First-principles data

DFT-r2SCAN predicts that a neutral Fr vacancy (V(Fr)) (7-fold site) in monoclinic Fr2Se3 (francium selenide) (space group Cc) (30-atom cell) has a cell spin magnetic moment of 1 μ_B and a largest local spin magnetic moment μ_spin of 0.116 μ_B.

DFT-r2SCAN gives the (11-20) surface of SrHfB2C2 (space group P-3m1) (4.4 Å film) an E_surf of 1.13 J/m2.

DFT-r2SCAN gives a neutral La vacancy in La2YGaN (space group P4/mmm) (30-atom cell) an electronic DOS in a window of about ±0.4 eV centered on the Fermi energy of 0.520 states/eV per atom.

r²SCAN+SOC gives a (010) slab of monoclinic CsAuClF2 (space group C2/m) (9.8 Å film) an E_surf of 0.16 J/m2.

r²SCAN+rVV10 predicts that a two-dimensional crystal of triclinic AgBSe2 (space group P-1) (2 layers) has an electron affinity χ of 4.07 eV.

DFT-PBEsol predicts that a (11-20) slab of trigonal Hf3TiAs4 (hafnium titanium arsenide) (space group P3m1) (9.3 Å film) has a mean distance to the closest neighbouring atom of 2.546 Å, a height difference between the highest and lowest nuclei in the film of 7.972 Å and a smallest interatomic separation of 2.414 Å.

DFT-PBEsol predicts that the (10-10) surface of Ru3Co2 (space group P-3m1) (6.8 Å film) has an electronic DOS in a window of about ±0.2 eV centered on the Fermi energy of 1.397 states/eV per atom, a spin polarization near E_F of -11.44 % and a largest local spin magnetic moment μ_spin of 1.673 μ_B.

DFT-HSE06 predicts that a (110) slab of monoclinic Zr5NO2 (space group C2/c) (9.8 Å film) (remark: doubtful: it includes the strain energy of another functional's geometry) has an E_surf of 1.75 J/m2.

HISS+SOC predicts that the (10-11) surface of SrOs2O6 (space group P-31m) (6.8 Å film) has a calculated electronic band gap of 0.99 eV.

DFT-HSE06 gives a (010) slab of orthorhombic CdS (cadmium sulfide) (space group Pmmn) (12.7 Å film) an electron affinity χ of 4.05 eV. Experiment gives CdS (P63mc) an electron affinity of 4.8 eV (single crystal, photoemission).

TASK predicts that rhombohedral TlInZrBr6 (thallium indium zirconium bromide) (space group R3) has a hole effective mass m_h* harmonically averaged over directions of 3.020 m₀.

DFT-HSE06 predicts that a Co substitutional on Cu (Co(Cu)) (2-fold site) in triclinic CuSbS2 (space group P-1) (1 in 8) has a calculated largest spacing between adjacent energy levels near the Fermi level of 0.202 eV and a calculated occupied-unoccupied gap of 0.202 eV. Experiment gives undoped CuSbS2 (Pnma) a band gap of 1.5 eV.